When B2 AgY is calculated with optB88-vdW, the mean density of states in a window of roughly ±0.2 eV centred on EF is 0.663 states/eV per atom, the Fermi-surface average of vF is 5.358 10⁵ m/s, the Hill shear modulus is 29.29 GPa, the VRH-averaged elastic modulus E is 77.32 GPa, the elastic constant C11 is 101.4 GPa and the elastic constant C12 is 56.49 GPa. Experiment gives it a C11 of 102.4 GPa (300 K, experiment quoted from Morris et al. 2004) and a C12 of 54 GPa (300 K, experiment quoted from Morris et al. 2004). When Al6PAs2Sb3 (space group P3m1) (+2.25% biaxial strain in the (0001) plane, other dimensions held) is calculated with DFT-PBEsol (remark: without LO-TO splitting), the highest phonon wavenumber at q = 0 (without LO–TO splitting) is 408 cm⁻¹. When a free-standing 2D crystal of Pt₂TiS₂Se₄ (uniaxial strain of -2% parallel to the shortest primitive vector) is calculated with DFT (LDA), the harmonic average of the effective mass of holes over crystal directions is 0.235 m_0. We ran PET-OMat-S (machine-learned potential) on K₂TeCl₃I₃ (space group R3m, rhombohedral) and found that its minimum optical phonon frequency ω_min at the Γ point (imaginary modes negative) is -37.72 cm⁻¹. When Ga₂PSb (space group P-4m2, tetragonal) is calculated with r²SCAN0, the calculated energy gap is 1.79 eV. When Al₂Mg₃N₄ (space group C2/c, monoclinic) (under uniaxial strain of +2.4% in the [100] direction, other dimensions fixed) is calculated with PET-OMAD-S (machine-learned potential), the strain-induced change in total energy is 3.206 meV per atom and the uniaxial stress (tension positive) is 3.752 GPa. We ran DFT-PBEsol on BN (space group Fmm2, orthorhombic) and found that its calculated min. direct gap is 4.438 eV. Experiment gives BN (hexagonal (h-BN), P63/mmc) a smallest direct gap of 6.4 eV (film, 300 K, photocurrent spectroscopy). When Ga₈PAs₆Sb (space group Pmm2, orthorhombic) ((001) in-plane biaxial strain of +1%) is calculated with DFT-PBEsol, the cell length a is 8.138 Å, the unit-cell parameter b is 8.142 Å, the c is 5.617 Å, the ρ is 5.176 g/cc, the avg. NN distance rNN is 2.445 Å and the distance from gallium to the closest atom in its first coordination shell is 2.378 Å. When ZrSi (space group Cmmm, orthorhombic) is calculated with PET-MAD-S 1.6 (machine-learned potential), the formation enthalpy is -0.56 eV atom⁻¹. When ZrSi (B27 orthorhombic, Pnma) is measured, the formation enthalpy is -35 kcal/mol, or -0.759 eV/atom. When ScIn2GaO6 (space group R3) is calculated with DFT (r2SCAN), the volume per atom is 11.7 Å³/atom. When C14 Fe₂Sc (space group P6₃/mmc, hexagonal) is calculated with DFT-PBEsol, the volume per atom is 13.3 Å³/atom. When Fe2Sc (Fd-3m) is measured, the volume is 14.53 Å³/atom (diffraction). When In₂Sc₃N₅ (space group R-3m, rhombohedral) is calculated with DFT-PBE, the volume per atom is 12.1 Å³/atom.